compound	space group	system	method	work function [eV]	expt.
Co2GaGe2	P-3m1	(10-10) surface, no spin	r2SCAN	4.6	-
Ru2Be2Ga	I4/mmm	(001) surface	r2SCAN	4.3	-
Tb2PdAg	Fm-3m	(110) surface	r2SCAN	3.2	-
monoclinic Pr3P2(0 1 0) surface	C2/m	-	r²SCAN+D4	2.2	-
orthorhombic IrSi(0 0 1) surface	-	-	LDA	5.0	IrSi (Pnma): work function = 5.08 eV (photoemission in UHV)
Fe4Ni	Fmmm	(010) surface	r2SCAN	4.8	-
MgAu2	I4/mmm	(110) surface	r2SCAN	4.4	-
monoclinic Sr8Fe3N8(1 1 -1) surface	C2/m	-	r2SCAN	2.3	-
orthorhombic LaNiGe2(1 3 1) surface	Cmcm	spin-paired calculation	r2SCAN	3.6	-
hexagonal LaScCu4(0001) surface	P6/mmm	-	r2SCAN	2.3	-
TaTe2	P63/mmc	(0001) surface	LDA	5.2	-
tetragonal Pd2Si(1 1 2) surface	I4/mmm	-	r2SCAN	4.8	Pd2Si (P-62m): work function = 5.1 eV
cubic Mg(1 1 0) surface	P4132	-	r²SCAN+rVV10	3.8	Mg (P63/mmc): work function = 3.69 eV (photoelectric effect)
cubic Sr3HgO(2 1 1) surface	Pm-3m	-	r²SCAN+rVV10	2.6	-
rhombohedral Ti2VMo2(10-11) surface	R-3m	-	PBEsol	3.7	-
Sr2Pt3	Cmce	(010) surface	r2SCAN	2.6	-
Y4TlS2	Cmcm	(023) surface	r²SCAN+rVV10	3.2	-
orthorhombic Ti5Ge4(1 0 1) surface	Pnma	-	r2SCAN	4.2	-
tetragonal Ti3PdO(1 0 1) surface	I4/mcm	-	r2SCAN	4.3	-
AlB2-type ThNi2(10-11) surface	-	spin-paired calculation	r2SCAN	3.3	-
tetragonal LuAgSb2(1 0 3) surface	P4/nmm	-	r2SCAN	4.4	-
tetragonal TaCo2Al5(1 1 6) surface	I4/mmm	spin-paired calculation	r2SCAN	4.4	-
tetragonal Fe4Pt(1 2 1) surface	I4/m	-	r2SCAN	4.8	-
LaSbS	P4/nmm	(001) surface	r²SCAN+rVV10	4.4	-
Th2Ge	I4/mcm	(101) surface	r²SCAN+rVV10	3.1	-
tetragonal MgTiGa2(1 1 0) surface	P4/mmm	-	r2SCAN	4.2	-
tetragonal PtCd(2 0 1) surface	P4/mmm	-	r2SCAN	4.3	-
orthorhombic Cs3Hg4(0 0 1) surface	Immm	-	r²SCAN+rVV10	1.8	-
orthorhombic HfAsTe(0 1 0) surface	Immm	-	r²SCAN+rVV10	4.9	-
tetragonal Zr3Ga2(1 1 1) surface	P4/mbm	-	r2SCAN	4.0	-
Ti3Nb2Mo	P21/m	(211) surface	r2SCAN	4.5	-
Sc2SbSe	Pmmn	(011) surface	r²SCAN+rVV10	3.3	-